Formula & Symmetry & Case & observed & Functional & Remark & Result \\
\hline
CuPt-ordered GaP0.5As0.5(11-20) surface & - & film thickness 11.8 Å & - & PBEsol+D3(BJ) & - & E_vac − E_VBM 5.07 eV \\
La3 Sn7(100) surface & Cmmm, no. 65 & film thickness 6.8 Å & - & DFT (r2SCAN) & - & vacuum work function 3.79 eV \\
Cd1 O1 & Fm-3m, no. 225 & - & Debye temperature 255 K (NaCl type, 298 K, diffraction, X-ray Debye-Waller factors) & DFT (PBEsol) & - & longitudinal wave velocity of the polycrystalline aggregate 5.086 km/s; polycrystalline transverse sound velocity 2.448 km/s; θD^el 348.2 K \\
Nb1 O10 Ta2 V1 & Pm, no. 6 & N_O defect (site 2 of 10), doped with 5% nitrogen & - & DFT (r2SCAN) & - & net spin magnetic moment per cell 1 μB; largest local spin magnetic moment μ_spin 0.545 μB \\
orthorhombic tridymite (SiO2) & C222_1, no. 20 & (110) facet, film thickness 4.4 Å & SiO2 (amorphous): ionisation energy 9.4 eV & DFT (LDA) & - & E_vac − E_VBM 8.66 eV \\
Hf1 N5 Ti2 Zr2 & R-3m, no. 166 & C_N defect (next to 6 Ti), doped with 20% carbon & - & revPBE & - & DOS near EF (about ±0.4 eV) 0.322 states/eV per atom \\
O2 Ti1(001) surface & Pnma, no. 62 & film thickness 18.1 Å & O2 Ti1 (P42/mnm): ionisation energy 7.36 eV (single crystal, (001) face, photoelectron spectroscopy) & B3LYP & - & E_vac − E_VBM 7.74 eV \\
Al1 Ga1 S3(010) surface & Cc, no. 9 & film thickness 6.4 Å & - & DFT (PBEsol) & - & electron affinity (EA) 3.85 eV \\
corundum-type V2O3(0001) surface & - & film thickness 7.2 Å & - & DFT (PBE) & - & net spin moment 0.67 μB per atom \\
Al7 As5 P2 & R3m, no. 160 & Be_Al defect (site 1 of 7), 1 out of 21 & - & SCAN & - & calculated largest spacing between adjacent energy levels near the Fermi level 1.520 eV; calculated energy gap between occupied and unoccupied states 0.000 eV \\
GaAl2P3 & P3m1 & (11-20) surface, 3.9 Å film & - & PBE0@PBE & - & electron affinity (EA) 3.17 eV \\
Bi2 Pb1 Te4 & - & freestanding sheet & - & PW91 & - & E_vac − E_VBM 5.45 eV \\
Cu2S & Cmcm & P substituting for S, 1 in 8 & - & DFT (r2SCAN) & - & unit-cell edge length a 3.869 Å; unit-cell parameter b 6.962 Å; lattice parameter c 7.212 Å; average nearest-neighbor distance at the 5-coordinate dopant site 2.219 Å; change in average atomic volume -0.141 % \\
Ge4 Pb1 Si1 Sn2 & Pm, no. 6 & - & - & DFT (r2SCAN) & - & calculated density 5.762 g/cc; mean nearest-neighbour (NN) spacing 2.552 Å; unit-cell edge length a 7.021 Å; unit-cell parameter b 4.253 Å; lattice parameter c 7.366 Å; cell angle beta (conventional cell) 90.04 deg \\
B2 PdCu(110) surface & - & film thickness 18.8 Å & - & DFT (PBE) & doubtful: it includes the strain energy of another functional's geometry & surface energy γ 1.53 J/m² \\
La4 O9 Y2 & P3m1, no. 156 & Ba_La defect (site 3 of 4), 1 out of 12 & - & DFT (PBE) & - & substitution energy 4.21 eV \\